{"formula": "SrAg10Zn2", "sg": "Fmmm, No. 69", "xc": "DFT-r2SCAN", "theoretical band gap Eg [eV]": 0.0}
{"formula": "Au4In3Si", "sg": "Pmm2, No. 25", "xc": "DFT-r2SCAN", "average volume per atom [Å³/atom]": 20}
{"formula": "Ba2Cu2ZrSe5", "sg": "C2/m, No. 12", "xc": "r2SCAN+rVV10", "average electron effective mass [m₀]": 0.48}
{"formula": "α-KHF2", "sg": "I4/mcm", "xc": "DFT-r2SCAN", "elastic shear modulus [GPa]": 16.0, "E-modulus [GPa]": 41.0, "Poisson's ratio (μ)": 0.28, "mass density [g/cm³]": 2.45, "bulk modulus of elasticity [GPa]": 31.5, "universal anisotropy factor AU": 0.35, "measured": "density = 2.37 g/cm³, bulk modulus = 25.1 GPa (powder)"}
{"formula": "RbAgCrO4", "sg": "P31c", "xc": "r2SCAN shifted to the HSE06 gap", "refractive index at 589 nm (E ⊥ c)": 2.10, "refractive index at 589 nm for light polarized along c": 2.03}
{"formula": "chromium trifluoride", "sg": "Pnma, No. 62", "xc": "r2SCAN+U", "hydrostatic pressure coefficient of the energy gap [meV/GPa]": 26.2, "theoretical volumetric deformation potential of the energy gap [eV]": -1.13, "theoretical hydrostatic deformation potential of the lowest direct gap (dE/d ln V) [eV]": -1.13, "volume scaling exponent of the magnetic moment": 0.01, "bulk modulus of elasticity [GPa]": 43.3, "measured": "CrF3 (R-3c): bulk modulus = 29.2 GPa (high-pressure neutron powder diffraction)"}
{"formula": "MoPt6Zn", "sg": "P4/mmm", "xc": "DFT-r2SCAN", "elastic shear modulus [GPa]": 97.4, "E-modulus [GPa]": 259, "Poisson's ratio (μ)": 0.33, "mass density [g/cm³]": 18.4, "bulk modulus of elasticity [GPa]": 255, "universal anisotropy factor AU": 0.26}
{"formula": "La2Ir4Ga3Sn", "sg": "P-4m2, No. 115", "xc": "DFT-r2SCAN", "real relative permittivity (n² − k²) at 633 nm": -0.87, "imaginary dielectric function ε2(633 nm)": 21}